Computed values

Crystal; Symmetry; System; Theory; Remark; Result; lab value
KN3; R-3m; +4.5% shear strain between [1-100] and [11-20]; r2SCAN+D3(BJ)-ATM; -; "lowest optical-branch frequency at the BZ center (negative for an imaginary mode) 124.2 cm⁻¹; ⟨ε∞⟩ 2.165; long-wavelength index of refraction (isotropic average) 1.472"; unstrained KN3 (I4/mcm): electronic permittivity 2.3
AuNb7; P4/mmm, no. 123; 4 GPa; GFN1-xTB (tight binding); -; lowest optical-branch frequency at the BZ center (negative for an imaginary mode) 61.69 cm⁻¹; -
PtNiAl2; Fm-3m; -; PET-OMAD-S (machine-learned potential); -; cell volume per atom 13 A^3/atom; -
CsF4TlZn; I4mm, no. 107; -; GGA-PBEsol; -; "harmonic mean of the directional hole effective masses 1.637 m₀; Voigt–Reuss–Hill shear modulus 9.45 GPa; VRH Young's modulus 25.72 GPa; single-crystal elastic constant C11 62.46 GPa; single-crystal elastic constant C12 24.85 GPa"; -
N4Nb3Zr; I4/mmm, no. 139; -; SG4; -; density of states within about 0.2 eV of the Fermi energy 0.465 states/eV per atom; -
CuY4Zr; P4/mmm, no. 123; cell parameters taken from Sc4ZrCu; r2SCAN+SOC; -; density of states within about 0.2 eV of the Fermi energy 1.013 states/eV per atom; -
scandium monogermanide; Cmcm, no. 63; biaxially strained by +0.8% in the (001) plane; GGA-PBEsol; -; lowest optical-branch frequency at the BZ center (negative for an imaginary mode) 111.2 cm⁻¹; -
C3Si2Ti; Imm2, no. 44; -; GGA-PBEsol; -; effective mass of electrons 0.37 m₀; -
PtS2SnTe2; P2/m, no. 10; -; HSE06+D3(BJ); -; calculated electronic band gap 0.2 eV; -
As2HgNa2Rb2; R-3m, no. 166; -; GGA-PBEsol; -; formation energy -0.4 eV/atom; -
Mg2Sc2N2SO; I4/mmm; -; GGA-PBEsol; -; cell volume per atom 12 A^3/atom; -
rubidium sulfide; P42/mnm, no. 136; -; MACE-MPA-0+D3(BJ) (machine-learned potential); -; cell volume per atom 46 A^3/atom; Rb2S (Fm-3m): volume 37.31 Å³/atom (diffraction)
AlHRbSb; P3m1, no. 156; -; GGA-PBEsol; -; formation energy -0.3 eV/atom; -
Al3Pt; Pm-3m, no. 221; -; HSE; -; "density of states within about 0.2 eV of the Fermi energy 0.357 states/eV per atom; average electron speed at the Fermi level 8.028 10⁵ m/s"; -
Li2MgCl4; Cmmm; -; SevenNet-l3i5 (machine-learned potential); -; "Voigt–Reuss–Hill shear modulus 14.59 GPa; VRH Young's modulus 36.40 GPa; Poisson's ratio (Hill) 0.247; longitudinal wave speed cL in a polycrystal 4.530 km/s; S-wave velocity of the polycrystalline material 2.624 km/s; θD from elastic constants 318.6 K"; -
wurtzite InP; P63mc; +0.5% uniaxial strain along [1-100]; MACE-MPA-0 (machine-learned potential); -; cell volume per atom 27 A^3/atom; unstrained InP (F-43m): volume 25.27 Å³/atom (diffraction)
AlInN4Y2; I-4, no. 82; -; MACE-MPA-0+D3(BJ) (machine-learned potential); -; "Voigt–Reuss–Hill shear modulus 33.52 GPa; VRH Young's modulus 92.34 GPa; single-crystal elastic constant C11 157.1 GPa; single-crystal elastic constant C12 112.6 GPa; single-crystal elastic constant C13 114.6 GPa; single-crystal elastic constant C33 135.8 GPa"; -
In3AlP4; I-42m; -; LDA; -; cell volume per atom 23 A^3/atom; -
thallium cobalt trichloride; P63/mmc, no. 194; biaxially strained by -0.8% in the (10-10) plane; HSE; -; magnetization M 0.6 μB per atom; -
Ruddlesden-Popper Sr2TiO4; I4/mmm; +1.5% shear strain between [001] and [110]; PET-OMat-S (machine-learned potential); -; "strain energy per atom 0.710 meV/atom; shear stress σs 1.077 GPa"; -
GeNbTa; Fmmm, no. 69; +2% strain along [001], no Poisson relaxation; HSE; -; "density of states within about 0.2 eV of the Fermi energy 0.490 states/eV per atom; strain energy per atom 7.172 meV/atom; tension-positive uniaxial stress 6.808 GPa"; -
C2KNaPd; P3m1, no. 156; -; LDA; -; "single-crystal elastic constant C33 349.3 GPa; single-crystal elastic constant C44 6.54 GPa; Poisson's ratio (Hill) 0.332"; -
CsKH2; R3m; -; mBEEF; -; formation energy -0.3 eV/atom; -
CaMg5Bi4; P-3m1; -; r²SCAN; without LO-TO splitting; highest-frequency Γ mode without LO–TO splitting 240 cm⁻¹; -